Cs2SnBrI3 (space group I4mm, no. 107) was studied in LDA, where its calculated energy gap equals 0.94 eV.
Within rMS-RPBEl, CsRb2MnO4 (space group I-42m, no. 121) (under 1.5 GPa pressure) is found to have a largest single-site spin moment (m_max) of 1.629 μ_B.
Pt2AgSn4 (space group R-3m) was studied in PET-MAD-S 1.6 (machine-learned potential), where its G_VRH equals 27.58 GPa, its aggregate Young's modulus Y (VRH) equals 74.38 GPa, its elastic stiffness constant C11 equals 118.0 GPa, its elastic stiffness constant C12 equals 67.62 GPa, its elastic stiffness constant C13 equals 53.89 GPa and its elastic stiffness constant C33 equals 149.5 GPa.
Within r2SCAN+rVV10, MnPtSe3S (space group Pm, no. 6) (UUD spin structure) is found to have a magnetic moment of 0.17 μB per atom.
Ir4Zn3Sn (space group I4/mmm, no. 139) was studied in HSE06 (remark: without LO-TO splitting), where its highest-frequency Γ mode without LO–TO splitting equals 238 cm⁻¹.
LaClAt2 (space group R3m, no. 160) (+1% equibiaxial strain in (0001)) was studied in N12-SX, where its calculated energy gap equals 2.79 eV.
Within PBEsol, Sn2Pb13Si (space group P3m1) is found to have an average volume per atom of 38.8 Å^3/atom.
TaPt2S2Se4 (space group P3m1) was studied in r2SCAN+rVV10, where its average DOS within approximately ±0.2 eV of the Fermi level equals 0.260 states/eV per atom.
Ca2Sc2O5 (space group P4/mmm, no. 123) was studied in SevenNet-0 (machine-learned potential), where its lowest zone-centre optic mode frequency (negative when imaginary) equals -138.1 cm⁻¹.
A15 Nb3Al (space group Pm-3n) (at 4.5 GPa) was studied in r2SCAN+SOC, where its calculated energy gap equals 0.00 eV. Experiment gives Nb3Al (Pm-3n) at ambient pressure a band gap of 0 eV (a metal, no gap).
Ag2WBr6 (space group R-3) (+0.75% biaxial strain in the (0001) plane) was studied in rev-vdW-DF2, where its average volume per atom equals 27.3 Å^3/atom.
Within MACE-MPA-0 (machine-learned potential), Zn3STe2 (space group C222, no. 21) is found to have an average volume per atom of 23.7 Å^3/atom.